Calculated properties

PdIn₃ (Cmcm); r²SCAN; mean atomic volume: 22 Å3/atom
ferberite (iron(II) tungstate), (0 1 0) surface; r²SCAN+U; E_ad of H₂O on a metal(loid) cation: -0.88 eV; E_ad of CO on a metal(loid) cation: -0.48 eV; cation-site adsorption energy of CO relative to that of H₂O: 0.40 eV
Zr₄SiC₂(0001) slab (P6₃/mmc), slab: large; RPBE; H adsorption energy (RPBE): -1.25 eV
VFe3Si2 (C2/m); r²SCAN; calculated E_g: 0.0 eV
YMg₄Ga₂(1 3 1) slab (Cmmm); r²SCAN; r2SCAN-calculated energy of nondissociative adsorption of H₂: -0.19 eV
Mg₄CdTe₅ (P3m1); r²SCAN+rVV10; bulk modulus B: 39 GPa
MgZnSnO₄(0 0 1) slab (P4₃22); r²SCAN; surface formation energy: 1.3 J/m^2
Sc₅Pb₃(10-12) slab (P6₃/mcm); r²SCAN+rVV10; surface formation energy: 1.2 J/m^2
Lu₂UO₆ (Immm); r²SCAN; bulk modulus B: 207 GPa
Sc₂OSe₂(0 1 0) slab (C2/m); r²SCAN (remark: about 1.2 eV more on a face of like energy); semi-local DFT ionization potential (IP): 4.95 eV; depth of the conduction band minimum below the vacuum level in semilocal DFT: 3.54 eV
MnZrO₃ (R-3); r²SCAN+U; G-modulus: 56 GPa; modulus of elasticity: 150 GPa
Ni₅S₈ (F-43m); r²SCAN+rVV10; enthalpy of formation: -0.4 eV atom⁻¹
SrCoP₂O₇ (P2₁/c); r²SCAN+U; calculated E_g: 3.8 eV
Cd₄GeSe₆(1 0 0) slab (Cc); r²SCAN+rVV10; surface formation energy: 0.4 J/m^2
Ba₂PtIn₃(2 0 -1) slab (Cm); RPBE; C adsorption energy (RPBE): 3.52 eV
NaBiCl₄ (sodium tetrachlorobismuthate) (P2/c); G0W0 with spin-orbit coupling; calculated E_g: 4.5 eV
Hf6Zr3N (Cmc21), (110) surface; r²SCAN; workfunction: 3.6 eV
Th₄Ge₃N₂(1 0 0) slab (C2/m); r²SCAN+rVV10; surface formation energy: 1.3 J/m^2
Ga₃AlP₄ (I-42m); r²SCAN; mass density: 3.67 g cm⁻³; E_compound − E_competing phases: 3 meV atom⁻¹; cohesive energy: 3.78 eV atom⁻¹
SrRuO3 (Pnma); r²SCAN; net magnetization: 0.4 μB per atom [expt.: saturation moment per atom = 0.28 μB (orthorhombic distorted perovskite (GdFeO3 type), high-field magnetization)]
Ac₃Mg₂Au₃In (Amm2); r²SCAN; mass density: 9.65 g cm⁻³; E_compound − E_competing phases: -8 meV atom⁻¹; cohesive energy: 3.71 eV atom⁻¹; electronic DOS g(E_F): 0.68 per eV per atom
Co₃Al₂B₂ (Cmmm); r²SCAN; mean atomic volume: 10 Å3/atom
NiAl₅ (I4/mcm); r²SCAN; mass density: 3.46 g cm⁻³; E_compound − E_competing phases: 26 meV atom⁻¹; cohesive energy: 4.02 eV atom⁻¹; electronic DOS g(E_F): 0.23 per eV per atom
CaCu₃V₄O₁₂ (Im-3); r²SCAN; net magnetization: 0.1 μB per atom